ClFeO3Sr2 (space group P4/nmm)
functional: r2SCAN+U
rate of change of the band gap with pressure: -2.5 meV/GPa
computed change in band gap per unit volumetric strain: 0.17 eV
computed logarithmic volume derivative of the minimum direct bandgap: -0.01 eV
logarithmic volume derivative of the magnetic moment: 0.06
bulk modulus B: 68.3 GPa

AlGaO8P2 (space group C2)
functional: DFT (r2SCAN)
rate of change of the band gap with pressure: 59.4 meV/GPa
computed change in band gap per unit volumetric strain: -0.91 eV
computed logarithmic volume derivative of the minimum direct bandgap: -0.91 eV
bulk modulus B: 15.3 GPa
observed: Al0.5Ga0.5PO4 (alloy, C2221): bulk modulus 19 GPa (synchrotron X-ray diffraction in a diamond anvil cell)

magnesium titanate perovskite (space group Pnma)
functional: DFT (r2SCAN)
rate of change of the band gap with pressure: 8.7 meV/GPa
computed change in band gap per unit volumetric strain: -1.73 eV
computed logarithmic volume derivative of the minimum direct bandgap: -1.73 eV
bulk modulus B: 200 GPa
observed: MgTiO3 (R-3): bulk modulus 161 GPa (single crystal, high-pressure single-crystal X-ray diffraction)

silver sulfite (space group P21/c)
functional: DFT (r2SCAN)
rate of change of the band gap with pressure: -22.0 meV/GPa
computed change in band gap per unit volumetric strain: 1.15 eV
computed logarithmic volume derivative of the minimum direct bandgap: 1.19 eV
bulk modulus B: 52.4 GPa

YWN3 (space group R3c)
functional: DFT (r2SCAN)
rate of change of the band gap with pressure: -4.8 meV/GPa
computed change in band gap per unit volumetric strain: 0.82 eV
bulk modulus B: 170 GPa

CdHgTe2 (space group Pbcn)
functional: r2SCAN+rVV10
rate of change of the band gap with pressure: -174 meV/GPa
computed change in band gap per unit volumetric strain: 3.71 eV
computed logarithmic volume derivative of the minimum direct bandgap: 3.69 eV
bulk modulus B: 21.3 GPa

Nb2O8TiZn (space group P2)
functional: DFT (r2SCAN)
rate of change of the band gap with pressure: 2.4 meV/GPa
computed change in band gap per unit volumetric strain: -0.41 eV
computed logarithmic volume derivative of the minimum direct bandgap: -0.90 eV
bulk modulus B: 172 GPa

rhabdophane-type samarium phosphate (space group P6422)
functional: DFT (r2SCAN)
remark: 4f levels left out
rate of change of the band gap with pressure: 48.5 meV/GPa
computed change in band gap per unit volumetric strain: -5.34 eV
computed logarithmic volume derivative of the minimum direct bandgap: -5.34 eV
bulk modulus B: 110 GPa
observed: SmPO4 (P21/c): bulk modulus 127 GPa (polycrystal)